Crystal  Symmetry  System  Theory  Remark  Result  expt.
ordered SnSe1.75S0.25  P3m1  Se-site Sb (site 3 of 3), 1 in 21  rVV10  doubtful  total spin magnetic moment of the cell 0.456 μ_B; largest local magnetic moment (spin contribution) 0.041 μ_B  -
CuAl7  P2/m  neutral Al vacancy (site 4 of 5), 32-atom cell  GGA-PBEsol  -  density of states N(E) averaged over approximately E_F ± 0.4 eV 0.383 states/eV per atom  -
layered perovskite KLaTiO4(100) surface  -  3.8 Å film  GGA-PBEsol  -  surface energy 0.7 J/m2  -
RuNi2Si6(10-10) surface  P-3m1  10.0 Å film  GGA-PBEsol  -  surface energy 1.6 J/m2  -
HfZrTi2Se8  P3m1  P substituting for Se (site 5 of 8), 12.5% P  r²SCAN+D3(BJ)  -  density of states N(E) averaged over approximately E_F ± 0.4 eV 0.242 states/eV per atom  -
NiPtF6  R-3  -  DFT-LDA  -  unit-cell parameter a 4.763 Å; lattice constant c 13.46 Å  a = 4.93, c = 13.68 Å (diffraction)
3R-WS2  R3m  sheet, 3 layers  HSE06@PBE  -  calculated electronic band gap 1.6 eV  WS2 (3-layer polytype, R3m): optical gap = 1.7 eV (nanostructure, 2 layers, photoluminescence)
layered lithium niobite(11-20) surface  -  7.3 Å film  DFT-LDA  -  electron affinity χ 3.0 eV  -
ordered Bi2Te1.5Se1.5  R-3m  -  HSE06 hybrid DFT  -  calculated electronic band gap 0.6 eV  -
In2Ga  Fmmm  -  GGA-PBEsol  -  density of states N(E) averaged over approximately E_F ± 0.2 eV 0.386 states/eV per atom; ⟨v_F⟩ 12.18 10⁵ m/s  -
B20 AlPt  P213  neutral Al-on-Pt antisite, 32-atom cell  LAK  -  density of states N(E) averaged over approximately E_F ± 0.4 eV 0.162 states/eV per atom  -
GaAlNAs  R3m  neutral antisite Al on the Ga sublattice, 28-atom cell  GGA-PBE  -  average outward displacement of the defect's nearest neighbors -0.030 Å; max. displacement of host atoms 0.045 Å  -
calcium nitride fluoride(11-20) surface  R-3m  3.5 Å film  HSE06@PBE  -  electron affinity χ 1.7 eV  -
ordered In0.6Ga0.2Al0.2Sb  Pm  -  PET-OMAD-S (machine-learned potential)  -  shear modulus (VRH average) 22.98 GPa; Young's modulus E in the Hill approximation 59.10 GPa; highest Gamma-point phonon wavenumber of the calculated cell 309.2 cm⁻¹; mixing energy relative to Ga4AlSb5 and In4AlSb5 in the Cm structure 5.623 meV/atom; isotropic Poisson ratio (VRH) 0.286; estimated Vickers hardness (empirical correlation) 3.470 GPa  -
ordered Na0.5Li0.5S(010) surface  C2/m  11.4 Å film  GGA-PBEsol  -  average distance from each atom to its closest neighbor 2.386 Å; film thickness measured between the outermost atomic centers 9.313 Å; shortest interatomic distance 2.120 Å  -
delta-GaSe  P63mc  sheet, 3 layers  PBE+D3(BJ)  -  electron affinity χ 4.0 eV  GaSe (phase not stated): electron affinity = 3.35 eV